DFT results

When RbScSSe (space group R3m) (on the lattice of KScSSe) is calculated with DD-PBE0, the calculated electronic band gap is 2.51 eV. We ran WC on MgZrIrAl (space group #216) (remark: without LO-TO splitting) and found that its highest phonon wavenumber at q = 0 (without LO–TO splitting) is 334 1/cm. When BaCu2O2 (space group #141) is calculated with DFT (r2SCAN), the volume is 16.5 Å^3/atom. As measured, it has a volume of 16.48 Å³/atom (diffraction). We ran MS-B86bl on CdSc2SnO6 (space group #146) (on the lattice of MgSc2SnO6) and found that its average electron effective mass is 0.42 m_e. We ran LDA+SOC on 1T-niobium(IV) sulfide (space group #164) and found that its near-Fermi-level density of states (DOS, window half-width ≈ 0.2 eV) is 0.572 states/eV per atom. When SrPbHf2O6 (space group #44) (+1.5% biaxial strain in the (100) plane, other dimensions held) is calculated with hybrid DFT (HSE06), the calculated electronic band gap is 4.78 eV. When zincblende cadmium(II) selenide (space group #216) (+2.25% uniaxial strain along [111], other dimensions held) is calculated with DFT-PBEsol, the average electron effective mass is 0.05 m_e. In the lab, CdSe (F-43m) shows an electron mass of 0.119 m_e (film, doped, 10.5 nm, 4.2 K, cyclotron resonance). When TiCoIrPt (space group #93) is calculated with r2SCAN+rVV10, the near-Fermi-level density of states (DOS, window half-width ≈ 0.4 eV) is 0.660 states/eV per atom, the spin polarization P close to the Fermi level is -32.72 % and the largest on-site spin moment is 1.917 μB. When Li2CdSiS2Se2 (space group #6) is calculated with DFT (LDA), the average electron effective mass is 0.23 m_e. We ran vdW-DF3-opt1 on La5Y3Sb8 (space group R-3m) (+2.25% biaxial strain in the (0001) plane, other dimensions held) and found that its energy relative to the unstrained structure is 12.71 meV per atom and its average in-plane stress (tensile positive) is 2.783 GPa. We ran hybrid DFT (HSE06) on SrPbPI (space group #25) and found that its absorption edge at α = 10 μm⁻¹ is 2.064 eV, its reflectance at 589 nm is 29.28 %, its real refractive index (589 nm) is 3.242, its extinction coefficient k at 589 nm is 0.585, its real refractive index (193 nm) is 1.400 and its extinction coefficient k at 193 nm is 1.389. We ran hybrid DFT (HSE06) on Cs2TeAt6 (space group #139) and found that its volume is 50.4 Å^3/atom. When Ba4Se3 (space group #166) is calculated with DFT-PBEsol, the elastic constant C33 is 43.83 GPa, the elastic constant C44 is 7.36 GPa, the Hill-averaged Poisson ratio is 0.326, the longitudinal sound velocity v_l (polycrystalline) is 2.952 km/s, the polycrystalline transverse sound velocity is 1.500 km/s and the Debye temperature from elastic constants is 146.4 K. We ran PET-MAD-S 1.6+D3(BJ) (machine-learned potential) on Al2NP (space group #160) (+1.6% biaxial strain in the (10-10) plane) and found that its energy relative to the unstrained structure is 6.375 meV per atom and its average in-plane stress (tensile positive) is 4.210 GPa. We ran rSCAN on RbVBr3 (space group #194) and found that its largest on-site spin moment is 2.597 μB. In experiments on RbVBr3 (P63/mmc), the ordered moment is 1.5 μB (hexagonal, for V, extrapolated to 0 K). When Ir4CuZnGa2 (space group #123) is calculated with PET-MAD-S 1.6 (machine-learned potential), the formation energy per atom is -0.29 eV atom⁻¹.